{"compound": "CuCNS", "space_group": "P63mc", "system": "Ni substituting for Cu, 1 in 8", "method": "r²SCAN", "calculated largest energy gap near the Fermi level [eV]": 1.529, "calculated highest occupied to lowest unoccupied eigenvalue gap [eV]": 0.000, "experiment": "undoped CuCNS (P63mc): band gap 3.6 eV"}
{"compound": "two-layer pseudowollastonite (monocalcium silicate)", "system": "Ba_{Ca} defect (site 2 of 2), 1 in 6", "method": "MGGAC", "calculated largest energy gap near the Fermi level [eV]": 5.777, "calculated highest occupied to lowest unoccupied eigenvalue gap [eV]": 5.777}
{"compound": "Hf3SnSSe7", "space_group": "P3m1, no. 156", "system": "neutral Sn_{Hf} defect (site 3 of 3), 36-atom cell", "method": "HSE06+D3(BJ)", "calculated largest energy gap near the Fermi level [eV]": 0.707, "calculated highest occupied to lowest unoccupied eigenvalue gap [eV]": 0.707}
{"compound": "zinc chromium gallium selenide (Zn2Cr3GaSe8)", "space_group": "R-3m, no. 166", "system": "neutral Va_{Zn} defect, 28-atom cell", "method": "HSE", "remark": "not the ground state; doubtful: the moment doesn't fit the electron count, so bands are partly filled on this k-mesh", "calculated largest energy gap near the Fermi level [eV]": 0.498, "calculated highest occupied to lowest unoccupied eigenvalue gap [eV]": 0.000, "M_tot per cell [μ_B]": 16.25, "maximum site-projected spin moment [μ_B]": 3.171}
{"compound": "orthorhombic LaGaO3", "space_group": "Pnma", "method": "B1WC", "calculated largest energy gap near the Fermi level [eV]": 5.191, "calculated highest occupied to lowest unoccupied eigenvalue gap [eV]": 5.191, "experiment": "band gap 4.4 eV"}
{"compound": "Li3ClI2", "space_group": "Imm2", "method": "DSH", "calculated largest energy gap near the Fermi level [eV]": 6.644, "calculated highest occupied to lowest unoccupied eigenvalue gap [eV]": 6.644}
{"compound": "hafnium zirconium oxide (Hf3ZrO8)", "space_group": "Pm, no. 6", "system": "P_{O} defect (site 2 of 8), 1 in 16", "method": "evGW0@r²SCAN", "remark": "doubtful", "calculated largest energy gap near the Fermi level [eV]": 1.552}
{"compound": "KAu2PSe4", "space_group": "I222, no. 23", "system": "Sb_{P} defect, 1 in 4", "method": "evGW0@r²SCAN", "calculated largest energy gap near the Fermi level [eV]": 1.829, "calculated highest occupied to lowest unoccupied eigenvalue gap [eV]": 1.829}
{"compound": "indium gallium aluminum phosphide (In6GaAlP8)", "space_group": "R3m, no. 160", "method": "HSE", "calculated largest energy gap near the Fermi level [eV]": 1.453, "calculated highest occupied to lowest unoccupied eigenvalue gap [eV]": 1.453}
{"compound": "CdZnGeO4", "space_group": "I212121, no. 24", "method": "HSEsol", "calculated largest energy gap near the Fermi level [eV]": 3.168, "calculated highest occupied to lowest unoccupied eigenvalue gap [eV]": 3.168}
{"compound": "chalcopyrite CuGaSe2", "space_group": "I-42d", "system": "Cd substituting for Cu, 10% Cd", "method": "HSE", "calculated largest energy gap near the Fermi level [eV]": 1.162, "calculated highest occupied to lowest unoccupied eigenvalue gap [eV]": 0.000, "experiment": "undoped CuGaSe2 (chalcopyrite, I-42d): band gap 1.7 eV (direct)"}
{"compound": "W4Se3Te5", "space_group": "P3m1, no. 156", "method": "HSE", "calculated largest energy gap near the Fermi level [eV]": 1.157, "calculated highest occupied to lowest unoccupied eigenvalue gap [eV]": 1.157}
{"compound": "copper zirconium iodide (CuZrI6)", "space_group": "C2, no. 5", "system": "neutral Va_{Zr} defect, 32-atom cell", "method": "B1WC", "remark": "doubtful", "calculated largest energy gap near the Fermi level [eV]": 0.818}
{"compound": "distrontium cerium oxide (Sr2CeO4)", "space_group": "Pbam, no. 55", "system": "Pb_{Sr} defect, 1 in 8", "method": "DD-r²SCANH", "calculated largest energy gap near the Fermi level [eV]": 4.444, "calculated highest occupied to lowest unoccupied eigenvalue gap [eV]": 4.444}
{"compound": "CsBC2F8", "space_group": "P21/m, no. 11", "system": "Br_{F} defect (site 2 of 5), 1 in 16", "method": "WC", "calculated largest energy gap near the Fermi level [eV]": 5.079, "calculated highest occupied to lowest unoccupied eigenvalue gap [eV]": 5.079}
{"compound": "ε-indium(II) selenide", "space_group": "P-6m2, no. 187", "system": "Pd_{Se} defect (site 1 of 2), 1 in 16", "method": "HISS", "calculated largest energy gap near the Fermi level [eV]": 1.465, "calculated highest occupied to lowest unoccupied eigenvalue gap [eV]": 1.465, "experiment": "undoped InSe (P-6m2): band gap 1.31 eV (4 K, near-band-edge photoluminescence peak)"}